Compound & Symmetry & System & Functional & Remark & CBM effective mass [mₑ] & experiment \\
\hline
Ta2O5 & C2/m & - & optB88-vdW & - & 0.46 & - \\
Ge4SSeTe2 & Pm, #6 & - & PBE & doubtful: the gap is so narrow that the bands may be inverted & 0.31 & - \\
K2ClBr & R-3m & +1% biaxial strain in the (0001) plane & LDA & - & 0.38 & - \\
ordered Na0.5Li0.5Cl & P4/mmm, #123 & - & LDA & - & 0.40 & - \\
PZT 50/50 (Pb2ZrTiO6) & Pmm2, #25 & - & PBE & doubtful & 1.17 & - \\
sodium tin oxide Na4SnO3 & Cc, #9 & biaxially strained by -2.4% in the (100) plane & PBEsol & - & 1.45 & - \\
ordered Si0.5Ge0.5 & R3m, #160 & biaxially strained by -1% in the (11-20) plane & PBEsol & doubtful: the gap is so narrow that the bands may be inverted & 0.28 & - \\
strontium hafnium titanium oxide Sr2HfTiO6 & Pmm2, #25 & +3% equibiaxial strain in (001), other strain components zero & PBE & - & 1.59 & - \\
α-gallium oxide & R-3c, #167 & -2.4% [11-20] uniaxial strain & PBEsol & - & 0.23 & Ga2O3 (alpha (corundum, rhombohedral), R-3c): electron mass = 0.297 m_e (film, in the basal plane, infrared ellipsometry) \\
ordered Sn0.5Si0.5S2 & Fmm2, #42 & - & PBE & - & 0.57 & - \\
indium aluminum nitride In2AlN3 & Immm, #71 & in the Sc2AlN3 lattice & optB88-vdW & doubtful & 0.30 & - \\
gallium aluminum nitride Ga5AlN6 & P3m1, #156 & - & PBEsol & - & 0.20 & - \\
LiAgCO3 & Cc, #9 & - & revPBE & - & 0.67 & - \\
ordered Cd0.75Zn0.25Se & P3m1, #156 & +1.5% [11-20] uniaxial strain & PBEsol & - & 0.06 & - \\
scandium indium gallium oxide ScInGa2O6 & R3, #146 & in the ScAl2InO6 lattice & PBE & - & 0.33 & - \\
W2Mo2Se7Te & P3m1 & - & LDA & - & 0.66 & - \\
B1 sodium fluoride & - & - & PW91 & - & 0.56 & - \\
In3Al3PAs5 & P3m1, #156 & - & PBEsol & - & 0.06 & - \\
ordered Sn0.5Si0.5C & P-4m2, #115 & -1.6% [100] uniaxial strain & PBE & - & 0.31 & - \\
yttrium niobate (YNbO4) & P-4m2, #115 & pressure: 15 GPa & SCAN & doubtful & 0.66 & - \\
Cu2CaSiTe4 & I-42m, #121 & - & PBE & - & 0.54 & - \\
Ga4As3P & Cm & -3% biaxial strain in the (001) plane & LDA & - & 0.14 & GaP0.25As0.75 (alloy, F-43m): electron mass = 0.15 m_e (5.7e+18 carriers per cm³, 300 K, n-type, reflectivity and Faraday rotation) \\
ScGe2TaO6 & Fm-3m, #225 & pressure: 4.5 GPa & r2SCAN & - & 0.29 & - \\
barium zirconium titanium oxide Ba2ZrTiO6 & P4/mmm, #123 & biaxially strained by +1% in the (001) plane & PBE & - & 0.66 & - \\
magnesium zinc oxide Mg2Zn5O7 & R3m, #160 & - & r2SCAN & - & 0.26 & - \\
magnesium zinc oxide Mg6ZnO7 & R-3m, #166 & -2.25% equibiaxial strain in (10-10), other strain components zero & PBEsol & - & 0.46 & - \\
AlB3N3P & Pmm2, #25 & pressure: 3 GPa & LDA & - & 0.37 & - \\
indium aluminum oxide InAlO3 & P6_3/mmc, #194 & - & PBEsol & - & 0.27 & - \\
hexagonal lanthanum oxide & - & biaxially strained by +3% in the (0001) plane & PBE & - & 1.28 & - \\
rubidium thallium bismuth oxide RbTlBi2O4 & C2, #5 & -2% [100] uniaxial strain & PBE+D3(BJ) & doubtful: the k-points may have missed a band edge, or a crossing of bands & 0.65 & - \\
cubic RbPbBr3 & Pm-3m & - & LDA & - & 0.17 & - \\
rubidium sodium lead chloride RbNaPb2Cl6 & P4/mmm, #123 & - & PBE+D3 & - & 0.83 & - \\